| crystal | symmetry | case | functional | remark | result | observed |
|---|---|---|---|---|---|---|
| L10 NiFe | P4/mmm | P4/mmm symmetry prior to optimization | DFT (PBEsol) | - | ΔHf -0.05 eV atom⁻¹ | - |
| alpha-LiBi | - | - | DFT (PBEsol) | - | average volume per atom 23.1 Å^3/atom | - |
| CrFeTe2 | P-3m1 | - | DFT (PBEsol) | - | cell length a 4.001 Å; lattice parameter c 5.329 Å; mass per unit volume 8.161 g/cc; mean nearest-neighbour distance 2.623 Å | - |
| Co6Pd | P-3m1 | +1.5% biaxial strain in the (0001) plane, other dimensions held | MEAM (force field) | - | elastic strain energy 7.540 meV/atom; avg. in-plane stress (+ = tension) 6.595 GPa | - |
| Sb2PAs | P213 | - | DFT (PBEsol) | doubtful: it includes the strain energy of another functional's geometry | ΔHf 0.32 eV atom⁻¹ | - |
| GaVC2 | P63mc | - | DFT (PBE) | - | bulk modulus B 160 GPa | - |
| trigonal WZrSe2Te2 | P3m1 | same cell size and shape as WMoSe2Te2 | DFT (PBEsol) | - | mean density of states in a window of roughly ±0.2 eV centred on EF 0.490 states/eV per atom | - |
| InGa2AlP4 | Pm | +1.5% biaxial strain in the (010) plane | CHGNet 0.3.0 (machine-learned potential) | - | elastic strain energy 2.405 meV/atom; avg. in-plane stress (+ = tension) 1.247 GPa | - |
| m-ZrO2 | - | biaxial ε∥ = -1%, (010) plane | DFT (PBE) | - | electron band mass 1.36 m₀ | - |
| orthorhombic PbBr2 | Cmce | biaxial ε∥ = -0.5%, (001) plane | GW (G₀W₀@PBE) | - | calculated band gap 3.72 eV | unstrained PbBr2 (Pnma): band gap = 4.1 eV (8 K, two-photon excitation spectroscopy) |
| tetragonal K2SnBr6 | - | biaxial ε∥ = -2.4%, (001) plane | DFT (PBE) | - | average volume per atom 34.6 Å^3/atom | - |
| PtS2 | - | ultrathin sheet, same cell size and shape as PtSe2 | HSE06 hybrid DFT | - | calculated direct band gap 2.233 eV | - |
| GaBNP | P-6m2 | - | DFT-LDA | - | direction-averaged hole mass mh (harmonic mean) 0.215 m₀ | - |
| γ-MoC | - | - | DFT (PBE) | - | wavenumber of the lowest-lying optical phonon at the Brillouin zone centre (negative if imaginary) 516.5 1/cm | - |
| gamma''-FeN | - | - | PET-MAD-S 1.6 (machine-learned potential) | - | average volume per atom 9.2 Å^3/atom | volume = 9.99 Å³/atom (diffraction) |
| PdTa2S5Se | - | sheet, +1% uniaxial strain along a shortest lattice vector | PET-OMAD-S (machine-learned potential) | - | elastic strain energy 1.021 meV/atom; uniaxial stress as force per unit width (positive for tension) 0.971 N/m | - |
| orthorhombic CdHgPCl | Pmm2 | biaxial ε∥ = -1.2%, (010) plane | DFT (PBE) | without LO-TO splitting | highest optical phonon frequency at Γ 362 1/cm | - |
| monoclinic Li4GeSiTe6 | Cm | - | PET-OMat-S (machine-learned potential) | - | ΔHf -0.54 eV atom⁻¹ | - |
| monoclinic CoNiGeSi | P21/m | biaxial ε∥ = -1%, (010) plane | MACE-MPA-0 (machine-learned potential) | - | elastic strain energy 1.033 meV/atom; avg. in-plane stress (+ = tension) -1.309 GPa | - |
| rhombohedral ordered AlP0.5Sb0.5 | R3m | - | DFT (PBE) | - | wavenumber of the lowest-lying optical phonon at the Brillouin zone centre (negative if imaginary) 74.54 1/cm | - |
| monoclinic Rb2SrPbBr6 | P21/c | uniaxial [100] strain of -2.4% | PBE0@PBE | - | calculated band gap 4.02 eV | - |
| orthorhombic RuB4 | Pnnm | at a pressure of 4 GPa | DFT (PBEsol) | - | calculated band gap 0.00 eV | - |
| rhombohedral BaAl2SnO6 | R32 | - | r2SCAN meta-GGA | - | direction-averaged hole mass mh (harmonic mean) 1.219 m₀ | - |
| La2Au4AgGa | R-3m | - | DFT (PBE) | - | calculated band gap 0.00 eV | - |
| 4H-SiC | P63mc | biaxial ε∥ = -0.5%, (10-10) plane | DFT (PBEsol) | - | wavenumber of the lowest-lying optical phonon at the Brillouin zone centre (negative if imaginary) 188.0 1/cm; mean electronic dielectric constant ε∞ 7.187 | unstrained SiC (4-layer polytype, P63mc): electronic permittivity = 6.56 (in the basal plane, long-wavelength limit of Cauchy fit to measured indices) |
| trigonal MgCdZnO3 | P3m1 | - | DFT (PBE) | - | direction-averaged hole mass mh (harmonic mean) 0.498 m₀ | - |
| Zr6VTe2 | P-62m | - | RPBE | - | average volume per atom 22.2 Å^3/atom | - |
| ZrNbN2 | P-6m2 | -0.5% biaxial strain in the (0001) plane | r2SCAN meta-GGA | - | mean density of states in a window of roughly ±0.2 eV centred on EF 0.368 states/eV per atom; Fermi velocity averaged over the Fermi surface 4.238 10⁵ m/s; elastic strain energy 1.197 meV/atom; avg. in-plane stress (+ = tension) -3.260 GPa | - |
| 2H-GaAs | - | - | GW (G₀W₀@PBE) | - | calculated band gap 0.57 eV | GaAs (phase not stated): band gap = 1.42 eV (crystalline material) |
| Y3TaO7 | Cmcm | +1% biaxial strain in the (001) plane | DFT (PBE) | - | direction-averaged hole mass mh (harmonic mean) 1.742 m₀; elastic strain energy 2.089 meV/atom; avg. in-plane stress (+ = tension) 2.708 GPa | - |
| hexagonal CsTiCl3 | P63/mmc | - | DFT (PBE) | - | ΔHf -1.73 eV atom⁻¹ | formation enthalpy = -245.7 kcal/mol, or -2.131 eV/atom |
| cubic RuWNiAl | F-43m | same cell size and shape as RuCoNiAl | WC | - | magnetization M 0.00 μB/atom | - |